Calculated properties

TaHfC2 [P4/mmm] / LDA / atomic volume 11.3 Å3/atom
antimony sulfobromide [Pnma], +1.5% biaxial strain in the (001) plane / PBE+D3(BJ) / atomic volume 26.4 Å3/atom; vs expt.: unstrained SbSBr (Pnma): volume = 26.75 Å³/atom (diffraction)
AgMnNiF6 [P42nm] / PBE+U / atomic volume 13.3 Å3/atom
Ga2AlAs3 [P3m1], -0.75% biaxial strain in the (0001) plane / PET-OMat-S (machine-learned potential) / atomic volume 23.4 Å3/atom
TaNb5N6 [P-6] / MACE-MPA-0 (machine-learned potential) / atomic volume 11.5 Å3/atom
CoBr2 [P-3m1], spins alternating (10-11) planes / rev-vdW-DF2 / atomic volume 23.3 Å3/atom
ScMn6Sn3Si3 [P-6m2], +1.2% biaxial strain in the (0001) plane / GGA-PBEsol / atomic volume 15.0 Å3/atom
Ag2Tl2AsCl [Pmn21], -2% uniaxial strain along [001] / PET-MAD-S 1.6 (machine-learned potential) / atomic volume 27.9 Å3/atom
A7 antimony, -1.2% biaxial strain in the (0001) plane / r²SCAN / atomic volume 31.2 Å3/atom; vs expt.: unstrained Sb (R-3m): volume = 30.20 Å³/atom (diffraction)
La2GaAlO6 [C2/m] / GGA-PBE / atomic volume 11.8 Å3/atom
YRu2P2 [I4/mmm] / SevenNet-l3i5 (machine-learned potential) / atomic volume 15.8 Å3/atom
ZnN2 [I4/mmm] / RPBE / atomic volume 21.2 Å3/atom
Nb2N [P-3m1] / LDA / atomic volume 13.3 Å3/atom
HfSi4C5 [R3m] / GGA-PBE / atomic volume 11.5 Å3/atom
Ni6Ge2Si [P-6] / GGA-PBEsol / atomic volume 11.3 Å3/atom
MgSnCSe [R3m] / GGA-PBEsol / atomic volume 21.6 Å3/atom